Simulation summary

Ca3Ag3As2P (P-6) was studied in AM05 (remark: doubtful: it includes the strain energy of another functional's geometry), where its energy per atom referenced to the P-62m atomic arrangement equals -3.099 meV atom⁻¹.
A 2D form of GeSe (at the lattice parameters of GeTe) was studied in DFT (LDA), where its mean nearest-neighbor separation equals 2.567 angstrom, its separation of the outermost nuclei along the surface normal equals 2.646 angstrom and its average Se-site bond length (3 nearest neighbors) equals 2.577 angstrom.
Within WC, C15 ScAl2 ((001) plane strained biaxially by +1.5%) is found to have a density of states within about 0.2 eV of the Fermi energy of 0.621 states/eV per atom, an energy relative to the unstrained structure of 5.440 meV atom⁻¹ and an average in-plane stress (σxx + σyy)/2 (tensile > 0) of 3.119 GPa.
Within DFT-PBEsol, Y2ScAlO6 (P-6m2) (+0.5% biaxial strain in the (0001) plane) is found to have a volume of 12.6 Å3/atom.
Within DFT-PBEsol, Na5NiSC2 (P4/mmm) is found to have a formation energy from the elements of 0.41 eV atom⁻¹.
Within DFT (r2SCAN), YNbO4 (Cmmm) (at 12 GPa) is found to have a volume of 12.5 Å3/atom. In experiments on YNbO4 (C2/c) at ambient pressure, the volume is 12.36 Å³/atom (diffraction).
Within GW (G₀W₀@PBE), Li4InVO6 (Cm) (+1% equibiaxial strain in (001), other strain components zero) is found to have a calculated VBM–CBM gap of 5.18 eV.
Rb4Si2GeCS2 (Cm) (+0.8% uniaxial strain along [100]) was studied in HSE06@PBE, where its calculated VBM–CBM gap equals 1.62 eV.
Within DFT-PBEsol, Ti3Ni3Ga2B (Amm2) is found to have a volume of 12.6 Å3/atom.
Ga5AlP2As4 (R3) was studied in PET-OMAD-S+D3(BJ) (machine-learned potential), where its C44 equals 32.31 GPa.
HfZr2CN2 (P3m1) (P = 4 GPa) was studied in DFT (LDA), where its calculated VBM–CBM gap equals 0.00 eV.
Within DFT (LDA), WMoO6 (P4cc) (-2.25% biaxial strain in the (001) plane) (remark: doubtful) is found to have a hole effective mass (harmonic mean over directions) of 0.956 m_0.